Computed values

Task: estimate the MACE-MPA-0 (machine-learned potential) result for Ti2NBr (P-6m2) (remark: without LO-TO splitting).
Answer: highest phonon wavenumber at q = 0 (without LO–TO splitting) 297 cm⁻¹

Q: What does LDA give for ZrSnSe4 (P2/m) (remark: without LO-TO splitting)?
A: The highest phonon wavenumber at q = 0 (without LO–TO splitting) is 249 cm⁻¹.

Task: estimate the LDA result for ordered InTe0.5Se0.5 (R3m) (remark: without LO-TO splitting).
Answer: highest phonon wavenumber at q = 0 (without LO–TO splitting) 215 cm⁻¹

Q: What does MACE-MPA-0 (machine-learned potential) give for NbSiC2 (P63mc) (remark: without LO-TO splitting)?
A: The highest phonon wavenumber at q = 0 (without LO–TO splitting) is 561 cm⁻¹.

Task: estimate the SevenNet-0 (machine-learned potential) result for PrScAgZn (P4mm) (remark: without LO-TO splitting).
Answer: highest phonon wavenumber at q = 0 (without LO–TO splitting) 147 cm⁻¹

Task: estimate the PET-OMat-S (machine-learned potential) result for ordered RuSbTe0.5S0.5 (P21) (remark: without LO-TO splitting).
Answer: highest phonon wavenumber at q = 0 (without LO–TO splitting) 348 cm⁻¹

Q: What does PBEsol give for FeCoNi2 (P4mm) (remark: without LO-TO splitting)?
A: The highest phonon wavenumber at q = 0 (without LO–TO splitting) is 287 cm⁻¹.

Q: What does PBE give for ordered In0.6Ga0.4As (Cm) (remark: without LO-TO splitting)?
A: The highest phonon wavenumber at q = 0 (without LO–TO splitting) is 239 cm⁻¹.
In experiments on In0.6Ga0.4As (alloy, F-43m), the highest zone-centre phonon is 255 cm⁻¹ (far-infrared reflectivity).

Q: What does MEAM (force field) give for MnFe2Ni3 (P2/m) (remark: without LO-TO splitting)?
A: The highest phonon wavenumber at q = 0 (without LO–TO splitting) is 274 cm⁻¹.

Q: What does PBEsol give for TaNbC (P3m1) (remark: without LO-TO splitting)?
A: The highest phonon wavenumber at q = 0 (without LO–TO splitting) is 653 cm⁻¹.

Task: estimate the PET-OMat-S (machine-learned potential) result for Au9HgSn2 (C2) (remark: without LO-TO splitting).
Answer: highest phonon wavenumber at q = 0 (without LO–TO splitting) 131 cm⁻¹

Q: What does SevenNet-l3i5+D3(BJ) (machine-learned potential) give for Ga3SeS2 (C2/m) (remark: without LO-TO splitting)?
A: The highest phonon wavenumber at q = 0 (without LO–TO splitting) is 321 cm⁻¹.

Task: estimate the PBE result for ordered Cd0.4Zn0.6Se0.4Te0.6 (R3m) (remark: without LO-TO splitting).
Answer: highest phonon wavenumber at q = 0 (without LO–TO splitting) 217 cm⁻¹

Task: estimate the PET-OMAD-S (machine-learned potential) result for NaAlAsI (Fmmm) (remark: without LO-TO splitting).
Answer: highest phonon wavenumber at q = 0 (without LO–TO splitting) 377 cm⁻¹

Q: What does PET-OMat-S (machine-learned potential) give for Ag4WO4 (I4/mmm) (remark: without LO-TO splitting)?
A: The highest phonon wavenumber at q = 0 (without LO–TO splitting) is 750 cm⁻¹.

Task: estimate the PET-OMat-S+D3(BJ) (machine-learned potential) result for ordered Cd0.5Zn0.5Cl2 (P2/m) (remark: without LO-TO splitting).
Answer: highest phonon wavenumber at q = 0 (without LO–TO splitting) 246 cm⁻¹

Task: estimate the MACE-MPA-0 (machine-learned potential) result for MnCoPdNi (Pmm2) (remark: without LO-TO splitting).
Answer: highest phonon wavenumber at q = 0 (without LO–TO splitting) 216 cm⁻¹

Q: What does PBE give for HgZn4Se4Te (Imm2) (remark: without LO-TO splitting)?
A: The highest phonon wavenumber at q = 0 (without LO–TO splitting) is 213 cm⁻¹.

Task: estimate the MACE-MPA-0 (machine-learned potential) result for ordered Ta0.5Nb0.5N (Imm2) (remark: without LO-TO splitting).
Answer: highest phonon wavenumber at q = 0 (without LO–TO splitting) 557 cm⁻¹

Q: What does PBEsol give for double perovskite LiLa2TaO6 (remark: without LO-TO splitting)?
A: The highest phonon wavenumber at q = 0 (without LO–TO splitting) is 726 cm⁻¹.

Task: estimate the PBEsol result for W2Cr5 (C2/m) (remark: without LO-TO splitting).
Answer: highest phonon wavenumber at q = 0 (without LO–TO splitting) 309 cm⁻¹

Task: estimate the PBEsol result for AgCuAl (Imm2) (remark: without LO-TO splitting).
Answer: highest phonon wavenumber at q = 0 (without LO–TO splitting) 259 cm⁻¹

Q: What does rigid-ion Morse (force field) give for Al4GeO8 (C2/m) (remark: without LO-TO splitting)?
A: The highest phonon wavenumber at q = 0 (without LO–TO splitting) is 954 cm⁻¹.

Q: What does PBEsol give for Ag2NiSn (Pmn21) (remark: without LO-TO splitting)?
A: The highest phonon wavenumber at q = 0 (without LO–TO splitting) is 192 cm⁻¹.